First-principles data

Experimentally, O3Sc2 (Ia-3) at ambient pressure has a volume of 11.92 Å³/atom (diffraction). Within PBEsol, rhombohedral O3Sc2 (space group R-3c) (at a pressure of 4 GPa) is found to have a volume of 11.3 Å³ per atom.
Fe3Zn4 (space group C2/m) was studied in PBEsol, where its volume equals 12.2 Å³ per atom.
Within PBE, tetragonal Co3Fe (space group P4/mmm) (biaxial ε∥ = +1%, (100) plane) is found to have a volume of 11.4 Å³ per atom.
Within MACE-MPA-0 (machine-learned potential), Nb3Ru2Al7 (space group Fmmm) is found to have a volume of 15.8 Å³ per atom.
Within PET-OMAD-S+D3(BJ) (machine-learned potential), monoclinic MoS4W (space group C2/m) (at a pressure of 3 GPa) is found to have a volume of 15.8 Å³ per atom.
Within PET-OMat-S (machine-learned potential), tetragonal Hf2N (space group P42/mnm) is found to have a volume of 15.5 Å³ per atom.
Within PBE, rhombohedral Al2Ni5Pt (space group R-3m) is found to have a volume of 12.1 Å³ per atom.
tetragonal Pd4Se (space group P-421c) was studied in PBEsol, where its volume equals 15.4 Å³ per atom.
Within PBE+rVV10L, ilmenite-type GeO3Zn (space group R-3) is found to have a volume of 10.3 Å³ per atom.
In the lab, Se2Si (Ibam) shows a volume of 28.28 Å³/atom (diffraction). tetragonal Se2Si (space group P42/mnm) was studied in PBEsol, where its volume equals 21.0 Å³ per atom.
rhombohedral Pt3S2Se4 (space group R3) (biaxial ε∥ = +1%, (0001) plane) was studied in PBE+D3(BJ), where its volume equals 19.1 Å³ per atom.
Within PBEsol, rhombohedral C4GePb5 (space group R3m) (at a pressure of 5 GPa) is found to have a volume of 19.5 Å³ per atom.
Within EAM (force field), Fe3Ni (space group Fm-3m) (at 9 GPa) is found to have a volume of 11.1 Å³ per atom.
Within MACE-MPA-0 (machine-learned potential), orthorhombic As2BaCa2 (space group Cmc21) is found to have a volume of 31.4 Å³ per atom.
Cd4Ca4As3PCl4 (space group P-6m2) (-0.5% biaxial strain in the (0001) plane) was studied in PBE, where its volume equals 28.6 Å³ per atom.
Experiment gives unstrained ISSb (Pnma) a volume of 29.73 Å³/atom (diffraction). paraelectric ISSb (+1.2% uniaxial strain parallel to [010]) was studied in r²SCAN+D3(BJ), where its volume equals 30.2 Å³ per atom.
Within PBE, cubic perovskite F3KNi (biaxial ε∥ = +1.5%, (001) plane) is found to have a volume of 13.7 Å³ per atom.
CuAsSe2 (space group P-4m2) was studied in PET-OMAD-S (machine-learned potential), where its volume equals 22.3 Å³ per atom.
In the lab, O4PTi (Cmcm) shows a volume of 11.09 Å³/atom (diffraction). orthorhombic O4PTi (space group Cmcm) was studied in PET-OMAD-S (machine-learned potential), where its volume equals 10.6 Å³ per atom.
Ba2TiSnO6 (space group Fm-3m) (at 4 GPa) was studied in optB88-vdW, where its volume equals 13.5 Å³ per atom.
Experimentally, unstrained MnS (Fm-3m) has a volume of 17.82 Å³/atom (diffraction). Within MACE-MPA-0 (machine-learned potential), α-MnS (space group Fm-3m) (+1.2% biaxial strain in the (001) plane) (remark: not the ground state) is found to have a volume of 17.1 Å³ per atom.
Within rev-vdW-DF2, tetragonal MgO6Sn5 (space group P4mm) (biaxial ε∥ = +1.5%, (001) plane) is found to have a volume of 18.2 Å³ per atom.
rhombohedral Al2GaInO6 (space group R3) (+1.5% uniaxial strain parallel to [1-100]) was studied in PBE, where its volume equals 10.2 Å³ per atom.
Within PBEsol, hexagonal B2Nb (-2% uniaxial strain parallel to [0001]) is found to have a volume of 9.0 Å³ per atom.